First-principles data

Calculations on monoclinic Zn3Mg3S5Se (Cm, No. 8) with DFT-LDA yield a mean electron effective mass of 0.19 m_e.

Calculations on silicon-site cadmium in beta-SiC (1 in 27) with DFT-LDA (remark: doubtful: the moment doesn't fit the electron count, so bands are partly filled on this k-mesh) yield a net spin moment of the cell of 1.157 μB and a largest spin moment on one atom of 0.079 μB.

With hybrid DFT (HSE06), we obtain for Ga substituting for Al in TaCu2Al (P4mm) (1 in 8) a substitution energy of 0.24 eV.

Calculations on tetragonal NbK3O8 (I-42m, No. 121) with DFT (r2SCAN) yield a lattice constant a of 6.815 Å and a lattice constant c of 7.752 Å. As measured, NbK3O8 (I-42m) has a = 6.803 Å (powder X-ray diffraction).

Calculations on tetragonal Zn3Hf5(1 1 0) surface (P4/mmm, No. 123) (4.5 Å film) with hybrid DFT (HSE06) yield a theoretical band gap of 0.00 eV.

Calculations on tetragonal Bi2CuY(1 0 0) surface (P4/nmm, No. 129) (6.7 Å film) with BLYP yield a theoretical band gap of 0.00 eV.

Calculations on Ta3NbCo8Al4 (Pm-3m) with DFT (PBEsol) yield a density of 9.881 g/cm³, a mean distance to the nearest neighbour of 2.548 Å, a lattice constant a of 5.889 Å, a mean distance from Nb to its 8 nearest neighbours of 2.554 Å and a mean distance from Ta to its 8 nearest neighbours of 2.549 Å.

Calculations on orthorhombic PtNa2Te2(0 1 0) surface (Cmc21, No. 36) (11.4 Å film) with hybrid DFT (HSE06) yield a theoretical band gap of 1.19 eV.

Calculations on a neutral tin vacancy in trigonal Sn2Al3CoLa3 (P31m, No. 157) (27-atom cell, from the pure elements) with LAK (remark: doubtful: it includes the strain energy of another functional's geometry) yield a formation energy of 1.37 eV.

With MACE-MPA-0 (machine-learned potential), we obtain for monoclinic Ru3Ca2O8 (C2/m, No. 12) (remark: without LO-TO splitting) a highest zone-center phonon frequency of 625 cm-1.

Calculations on hexagonal Co3SnGe2 (P6/mmm, No. 191) with r2SCAN+rVV10 yield a density of states within about 0.4 eV of the Fermi level of 0.426 states/eV per atom.

Calculations on orthorhombic ordered Ta0.25Nb0.75O2(0 0 1) surface (Immm, No. 71) (7.0 Å film) with DFT (PBEsol) yield a work function of 4.55 eV.

Calculations on As substituting for O (site 1 of 3) in θ-Al2O3 (C2/m) (1 in 36) with DFT (r2SCAN) (remark: doubtful: the cell isn't fully relaxed) yield a net spin moment of the cell of 1 μB and a largest spin moment on one atom of 0.336 μB.

With DFT (PBEsol), we obtain for tetragonal NiScC2(1 0 0) surface (P4/nmm, No. 129) (10.0 Å film) a surface energy of 2.26 J/m2.

Calculations on tetragonal Fr4OCl2 (I4/mmm, No. 139) with hybrid DFT (HSE06) yield a lattice constant a of 5.916 Å, a lattice constant c of 17.84 Å, a density of 5.209 g/cm³, a mean distance to the nearest neighbour of 3.106 Å and a shortest distance between two atoms of 2.821 Å.

Calculations on aluminum-site tungsten in chalcopyrite AlCuS2 (1 in 8) with PBEsol+SOC yield a net spin moment of the cell of 0.951 μB, a largest spin moment on one atom of 0.575 μB and a largest orbital moment on one atom, in size of 0.027 μB.

With PBEsol+D3(BJ), we obtain for Zn substituting for Li in LiSbF6 (R-3) (1 in 4) (remark: doubtful) a net spin moment of the cell of 0.367 μB and a largest spin moment on one atom of 0.033 μB.

Calculations on a neutral K vacancy (8-fold site) in K4MnBr6 (R-3c) (44-atom cell) with hybrid DFT (HSE06) yield a theoretical widest gap near the Fermi level of 4.284 eV, a net spin moment of the cell of 19 μB and a largest spin moment on one atom of 4.588 μB.

Calculations on trigonal GaIrSrO6 (P312, No. 149) with DFT-LDA yield a density of states within about 0.2 eV of the Fermi level of 0.668 states/eV per atom.

Calculations on orthorhombic BiSc2Y2Te3 (Cmmm, No. 65) with DFT (PBEsol) yield a formation energy of -1.15 eV/atom.

Calculations on a neutral Pd vacancy (site 2 of 4) in MoPd9Ag2 (P4/mmm) (24-atom cell) with DFT (PBEsol) yield a density of states within about 0.4 eV of the Fermi level of 0.955 states/eV per atom.

Calculations on Ba2SrBi2 (P-3m1) with r2SCANh yield a theoretical band gap of 0.80 eV.

Calculations on selenium-site bromine (site 1 of 3) in trigonal ordered PtS0.5Se1.5 (P3m1, No. 156) (16.7% Br) with r2SCAN+rVV10 yield a lattice constant a of 3.688 Å, a lattice constant c of 10.60 Å, a mean distance from the doped site to its 3 nearest neighbours of 2.723 Å and a change in volume per atom of 0.679 %.

Calculations on InAl4N5 (I4/m) with hybrid DFT (HSE06) yield a theoretical band gap of 4.84 eV. In experiments on Al0.8In0.2N (alloy, P63mc), the band gap is 4.24 eV (film, along c, 300 K, spectroscopic ellipsometry).

Calculations on strontium-site lanthanum in tetragonal BiCuSr (P4/nmm, No. 129) (1 in 8) with DFT (PBEsol) yield a substitution energy of -0.09 eV.

Calculations on ZrCo3Si2 (P6/mmm) with DFT (r2SCAN) yield a lattice constant a of 4.965 Å and a lattice constant c of 3.534 Å.

Calculations on Co4ZnGa3 (R-3m) with DFT (r2SCAN) yield a volume of 11.4 Å³/atom.

With mBEEF, we obtain for chromium-site tungsten in rhombohedral Cr3C2 (R-3c, No. 167) (1 in 24) (remark: doubtful: it includes the strain energy of another functional's geometry) a substitution energy of -0.19 eV.

Calculations on tetragonal CaSrSi (P4/nmm, No. 129) with hybrid DFT (HSE06) yield a theoretical band gap of 0.88 eV.

Calculations on Cd2OS (I-42d) with DFT (r2SCAN) yield a lattice constant a of 5.493 Å and a lattice constant c of 10.85 Å.

Calculations on Cr2Co5Ni (I4/mmm) with PET-OMat-S (machine-learned potential) yield a transverse speed of sound in a polycrystal of 3.719 km/s and an elastic Debye temperature of 551.3 K.

With r2SCAN+rVV10, we obtain for germanium-site lead in gamma-Mg2GeO4 (1 in 8) a substitution energy of 3.27 eV.